Simulation summary

Calculations on the (110) surface of SiSe2 in I-42d (8.0 Å film) with PBE0@PBE yield a calculated band gap of 3.5 eV. When bulk SiSe2 (phase not stated) is measured, the band gap is 2.4 eV.
Calculations on Cs2HgTeS in Pmc2_1 with HSE06 yield a calculated band gap of 2.6 eV.
Calculations on a (001)-oriented α-PbO2-type SnO2 surface in Pbcn (d_slab = 10.5 Å) with PW91 yield a calculated band gap of 0.7 eV. Measurements on SnO2 (Pbcn) find a band gap of 3.74 eV (film, optical transmission).
Calculations on a (110)-oriented GaAs surface (d_slab = 10.2 Å) with GLLB-SC yield a calculated band gap of 1.6 eV. In the lab, bulk GaAs (zincblende, F-43m) shows a band gap of 1.43 eV.
Calculations on the (11-20) surface of SrZrO2 in R3m (7.3 Å film) with HSE06@PBE (remark: doubtful: the step to a band edge, which was taken from another method's bands, may not hold here) yield a calculated band gap of 0.2 eV.
Calculations on MgCdZn2O4 in Pm with LDA yield a calculated band gap of 0.7 eV.
Calculations on monoclinic ZrO2 in P21/c with PBE0@PBE yield a calculated band gap of 6.3 eV. When it is measured, the band gap is 5.5 eV.
Calculations on In3GaN4 in Pm-3m with r2SCAN+D4 yield a calculated band gap of 0.0 eV.
With r2SCAN+rVV10, we obtain for YBi2SbS6 in Cm a calculated band gap of 1.2 eV.
Calculations on cubic Cs2AgSbCl6 with HSE06@PBE yield a calculated band gap of 2.2 eV.
With r²SCAN, we obtain for ordered Sn0.5Si0.5HfO4 in Imm2 a calculated band gap of 3.2 eV.
With PBEsol, we obtain for a thin film exposing the (001) face of MnSe (around 8 angstroms thick, outermost manganese swapped out for zinc) a calculated band gap of 0.0 eV.